Calculated properties

r²SCAN+rVV10 predicts that PdFe5 (space group P2/m) has a magnetic moment of 2.43 μB/atom.
PBEsol+SOC predicts that CoIrCaSi2 (1 0 0) (space group I-4m2) (4.0 Å slab) has a magnetic moment of 0.10 μB/atom.
LDA predicts that the (110) surface of IrCo2Al (space group P4/mmm) (7.4 Å film) has a magnetic moment of 0.30 μB/atom.
PBEsol predicts that the (001) surface of Hf2CrN3 (space group Immm) (13.8 Å film) has a magnetic moment of 0.47 μB/atom.
r2SCAN gives a (100) film of V3Rh7 (about 13 Å thick ({110} on the underlying cubic axes), with Co for the outermost Rh) (remark: doubtful) a magnetic moment of 0.05 μB/atom.
HSE06 gives ZnNi2Co2Ti3 (space group Cm) a magnetic moment of 0.50 μB/atom.
SOGGA predicts that SnCoLaN (space group P4/nmm) has a magnetic moment of 0.10 μB/atom.
r2SCAN gives Mn3N2 (space group R-3c) a magnetic moment of 1.78 μB/atom.
HSE06 predicts that a thin film exposing the (100) face of PdMnYSi2 (slab thickness of about 8 Å) has a magnetic moment of 0.82 μB/atom.
r2SCAN gives Ti4Ru2Fe4Ir2ZnGa3 (space group Fmm2) a magnetic moment of 0.21 μB/atom.
BEEF-vdW predicts that NiCoLaP2 (1 0 0) (space group I-4m2) (5.7 Å slab) (remark: doubtful) has a magnetic moment of 0.00 μB/atom.
r²SCAN+rVV10 predicts that Ni2CoFe2 (10-11) (space group R-3m) (8.6 Å slab) has a magnetic moment of 1.82 μB/atom.
vdW-DF-C09 predicts that MoHf2O6 (space group C2/m) has a magnetic moment of 0.22 μB/atom.
PBEsol predicts that Zn8Au10TiHf (space group I4/mmm) (remark: doubtful: two programs disagree under PBEsol) has a magnetic moment of 0.06 μB/atom.
r2SCAN predicts that Co3Mn3Si2 (11-20) (space group R3m) (9.8 Å slab) has a magnetic moment of 1.75 μB/atom.
r2SCAN gives Pt2FeV (1 0 0) (space group Pmmn) (8.6 Å slab) (remark: doubtful) a magnetic moment of 0.40 μB/atom.
HSE06 predicts that beta-Co2As2O7 (space group C2/m) has a magnetic moment of 0.55 μB/atom.
PBEsol+SOC predicts that CoIr3 (11-20) (space group P-6m2) (4.0 Å slab) (remark: doubtful) has a magnetic moment of 0.50 μB/atom.
GAM gives a two-dimensional structure of VZr2S4Te2 (space group Cm) (2-layer-thick film) a magnetic moment of 0.17 μB/atom.
r²SCAN+rVV10 predicts that Ga2Mn2Sc2C (1 0 0) (space group C2/m) (8.7 Å slab) has a magnetic moment of 0.83 μB/atom.
HSE06 predicts that Zr5RuFe4 (space group P4/mmm) has a magnetic moment of 0.34 μB/atom.
r2SCAN predicts that Hf2Ir2CoNiAlGa (space group I212121) has a magnetic moment of 0.18 μB/atom.
PBEsol gives Ni2TbB2C (space group I4/mmm) a magnetic moment of 0.97 μB/atom.
rVV10 predicts that Sn2VTiS8 (space group P2/m) has a magnetic moment of 0.06 μB/atom.
r²SCAN+D3(BJ) gives RuMnSe2 (space group P-4m2) (remark: doubtful) a magnetic moment of 0.52 μB/atom.
HSE06 predicts that GaCr2C (space group R-3m) has a magnetic moment of 1.15 μB/atom.
TASK predicts that IrCaO3 (space group R-3) has a magnetic moment of 0.20 μB/atom. In experiments on IrCaO3 (Cmcm), the saturation moment per atom is 0.008 μB (polycrystal, 5 K, SQUID magnetometry).
r2SCAN gives Pd2Ti3 (space group P4/mmm) a magnetic moment of 0.25 μB/atom.
PBEsol gives the (010) surface of MnFeB2 (space group Amm2) (4.3 Å film) a magnetic moment of 0.91 μB/atom.
PBEsol predicts that a (0001) film of Ir3Rh (about 11 Å thick, with Co for the outermost Ir) has a magnetic moment of 0.69 μB/atom.
rev-vdW-DF2 gives the (11-20) surface of CoCu (space group R-3m) (7.4 Å film) a magnetic moment of 0.82 μB/atom.
HSE12 gives Ni5PtPdCo2 (space group Cm) (remark: doubtful: the cell isn't fully relaxed) a magnetic moment of 1.14 μB/atom.